Simulation summary

crystal	space group	system	functional	result	expt.
triclinic ordered Cd$_{0.125}$Zn$_{0.875}$S$_{0.75}$Se$_{0.25}$	No. 1	arsenic incorporated on the selenium sublattice (next to 4 Zn), 1 in 4	HSE06	calculated largest eigenvalue gap in the neighborhood of the Fermi level 1.791 eV; calculated highest occupied to lowest unoccupied eigenvalue gap 0.000 eV	-
tetradymite-type Bi$_{2}$Se$_{2}$Te	-	lithium incorporated on the bismuth sublattice, 1 in 14	HSE06+D3(BJ)	calculated largest eigenvalue gap in the neighborhood of the Fermi level 1.111 eV	undoped Bi2Se2Te (alloy, R-3m): band gap 0.25 eV (ARPES at 10-80 K)
zinc-blende CdTe	F-43m	S substituting for Te, 1 in 16	WC	calculated largest eigenvalue gap in the neighborhood of the Fermi level 0.597 eV; calculated highest occupied to lowest unoccupied eigenvalue gap 0.597 eV	undoped CdTe (F-43m): band gap 1.51 eV (single crystal, 300 K, optical absorption)
triclinic Cs$_{2}$Hg$_{3}$Ge$_{2}$S$_{8}$	No. 2	neutral hydrogen at an interstitial site, 30-atom cell	PBEsol	calculated largest eigenvalue gap in the neighborhood of the Fermi level 1.613 eV; calculated highest occupied to lowest unoccupied eigenvalue gap 0.000 eV	-
rhombohedral sodium hydrosulfide	No. 160	tellurium incorporated on the sulfur sublattice, 1 in 12	PBEsol	calculated largest eigenvalue gap in the neighborhood of the Fermi level 2.786 eV; calculated highest occupied to lowest unoccupied eigenvalue gap 2.786 eV	-
InGa3Se4	Imm2	Cl substituting for Se (site 3 of 4), 1 in 16	HSE06+D3(BJ)	calculated largest eigenvalue gap in the neighborhood of the Fermi level 0.780 eV; calculated highest occupied to lowest unoccupied eigenvalue gap 0.000 eV	-
Cd5InHg2Zn4S12	P3m1	middle pair	HSE06	calculated largest eigenvalue gap in the neighborhood of the Fermi level 1.061 eV; calculated highest occupied to lowest unoccupied eigenvalue gap 0.000 eV	-
triclinic InGa$_{4}$BP$_{6}$	No. 1	neutral phosphorus monovacancy (site 6 of 6), 24-atom cell	EV93	calculated largest eigenvalue gap in the neighborhood of the Fermi level 0.373 eV; calculated highest occupied to lowest unoccupied eigenvalue gap 0.000 eV	-